Within GLLB-SC, PtS<sub>2</sub>Se<sub>2</sub>Sn (C2/m, monoclinic) is found to have a hole effective mass (harmonic mean over directions) of 0.391 m₀.
An atomically thin sheet of BiSbSeTe<sub>2</sub> (R3m, rhombohedral) (2-layer-thick film) was studied in r2SCAN+D4 (remark: doubtful), where its EA equals 4.32 eV.
Within PET-OMat-S (machine-learned potential), the point defect Mg<sub>Al</sub> in AlGa<sub>2</sub>InO<sub>6</sub> (R3, rhombohedral) (1 out of 4) is found to have a substitutional energy of 1.89 eV.
Within r2SCAN, the point defect Ba<sub>Rb</sub> in rock-salt HRb (Fm-3m, cubic) (1 out of 27) is found to have a unit cell dimension a of 6.001 Å, a mean dopant–neighbour distance over the 6 closest atoms of 2.751 Å and a lattice volume change on a per-atom basis of -0.101 %.
Within PBEsol, a neutral Ge-on-Mo antisite in WMoGeSi3 (P4mm) (24-atom cell) is found to have an average outward displacement of the defect's nearest neighbors of 0.057 Å and a greatest distance moved by any host atom of 0.084 Å.
Experiment gives MgO3Zn2 (alloy, P63mc) a band gap of 3.99 eV (film, optical transmission). Within PBE, a (010) slab of MgO<sub>3</sub>Zn<sub>2</sub> (Imm2, orthorhombic) (thickness t = 14.5 Å) is found to have a theoretical band gap of 1.67 eV.
Within PBEsol, a (001) film of ScN (about 11 Å thick, with In for the outermost Sc) is found to have a VBM depth below vacuum of 4.15 eV.
The (100) surface of Hf3ZrN4 (Imm2) (4.8 Å film) was studied in r2SCAN, where its mean density of states in a window of roughly ±0.2 eV centred on E<sub>F</sub> equals 0.618 states/eV per atom.